We ran PET-MAD-S 1.6 (machine-learned potential) on nitratine (sodium nitrate) (R-3c) (pressure: 1.5 GPa) and found that its cell volume per atom is 12 Å³/atom. In the lab, NaNO3 (R-3c) at ambient pressure shows a volume of 12.48 Å³/atom (293 K, diffraction).
We ran PBEsol on vanadium disulfide (VS2) (Pa-3) (biaxial ε_∥ = -1%, (001) plane) and found that its cell volume per atom is 16 Å³/atom.
We ran optB88-vdW on B2NAs (Cmm2) and found that its cell volume per atom is 14 Å³/atom.
We ran PBE on LaRu3Si2 (P6/mmm) (pressure: 12 GPa) and found that its cell volume per atom is 16 Å³/atom. Measurements on LaRu3Si2 (P63/m) at ambient pressure find a volume of 16.55 Å³/atom (diffraction).
We ran rigid-ion Morse (force field) on monoclinic lithium metatitanate (biaxial ε_∥ = -1%, (100) plane) and found that its cell volume per atom is 9 Å³/atom. Experimentally, unstrained Li2TiO3 (C2/c) has a volume of 8.86 Å³/atom (diffraction).
We ran r2SCAN on Ga2AlSb3 (P3m1) and found that its cell volume per atom is 29 Å³/atom.
We ran PBE on ZrCuInBi (P4/nmm) (biaxial ε_∥ = +1%, (001) plane) and found that its cell volume per atom is 22 Å³/atom.
When Sn3GeO8 (Pmmm) (-1% biaxial strain in the (001) plane) is calculated with PBEsol, the cell volume per atom is 11 Å³/atom.
When NbRuCoAg (Pmmm) is calculated with MACE-MPA-0 (machine-learned potential) (remark: doubtful: it relaxed to a cell whose proportions differ from the given one's by over 8%), the cell volume per atom is 15 Å³/atom.
When CaCdSn2 (Amm2) is calculated with PET-MAD-S 1.6 (machine-learned potential), the cell volume per atom is 28 Å³/atom.
When cesium hexafluorotitanate (Cs2TiF6) (P-3m1) (biaxial ε_∥ = +1.5%, (0001) plane) is calculated with PET-OMat-S+D3(BJ) (machine-learned potential), the cell volume per atom is 19 Å³/atom. As measured, unstrained Cs2TiF6 (P-3m1) has a volume of 18.59 Å³/atom (295 K, diffraction).
When Li6AsO5Cl (F-43m) (+2.25% biaxial strain in the (001) plane) is calculated with PBEsol, the cell volume per atom is 12 Å³/atom.
When cobalt niobate (CoNb2O6) (P4_2/mnm) is calculated with PBE, the cell volume per atom is 12 Å³/atom. Experimentally, CoNb2O6 (Pbcn) has a volume of 11.32 Å³/atom (diffraction).
We ran PET-OMAD-S (machine-learned potential) on Ti2NbC2N (I4mm) (-4.5% uniaxial strain along [100]) and found that its cell volume per atom is 10 Å³/atom.
We ran PBEsol on thortveitite (Sc2Si2O7) (C2/m) (+1% biaxial strain in the (001) plane) and found that its cell volume per atom is 12 Å³/atom. Measurements on unstrained Sc2Si2O7 (C2/m) find a volume of 11.47 Å³/atom (diffraction).
When Ge3Sn (P-4m2) is calculated with GFN1-xTB (tight binding), the cell volume per atom is 26 Å³/atom.